Calculated properties

Compound; Space group; Case; experimental value; Method; Remark; Result
Ga3 In1 N4; P-4m2; -; -; PET-OMat-S+D3(BJ) (machine-learned potential); -; "elastic stiffness c44 120.8 GPa; Poisson's ratio (Voigt–Reuss–Hill average) 0.264; estimated Vickers hardness (empirical correlation) 13.47 GPa; aggregate compressional wave velocity V_P 6.640 km/s; speed of sound (shear waves, polycrystal) 3.758 km/s; Debye characteristic temperature from elastic data 536.2 K"
Hf1 Si2 Ti1; Pmmn; -; -; DFT-PBE; -; D(E) averaged from about 0.2 eV below to about 0.2 eV above E_F 0.460 states/eV per atom
Ni4 O8 Sn1 Ti1; F-43m; -; -; DFT-PBEsol; "not the ground state; without LO-TO splitting"; highest optical phonon frequency at Γ 673 1/cm
HfRh3; Pm-3m; -1.2% biaxial strain in the (001) plane; -; DFT-PBEsol; -; lowest zone-center optical phonon frequency (negative if imaginary) 135.7 1/cm
AuCu3-type ScGa3; -; -; volume = 17.17 Å³/atom (diffraction); SCAN; -; mean atomic volume 16.9 A^3/atom
Ba3 S1 Se2; P-6m2; -; -; PBE+D3; -; effective mass of electrons 0.70 m_0
Ta3CN2; Ima2; -; -; MS2; doubtful: it includes the strain energy of another functional's geometry; formation enthalpy -0.90 eV/atom
In1 La1 Pb1 Rh2; I4mm; -; -; MACE-MPA-0 (machine-learned potential); without LO-TO splitting; highest optical phonon frequency at Γ 192 1/cm
F1 Hg2 P1; R3m; at 6 GPa; -; DFT-PBEsol; -; D(E) averaged from about 0.2 eV below to about 0.2 eV above E_F 0.153 states/eV per atom
Ca2 F2 O1; Cmmm; at 3 GPa; -; DFT (LDA); doubtful; hole effective mass m_h* harmonically averaged over directions 2.496 m_0
Ge1 O6 Sr2 V1; P-3m1; -; -; r²SCAN+rVV10; -; "hole effective mass m_h* harmonically averaged over directions 2.179 m_0; highest spin magnetic moment among all atomic sites 0.786 μ_B"
Mn1 Ru1 Ti2; P4/mmm; -; -; DFT (LDA); -; magnetic moment 0.06 μB/atom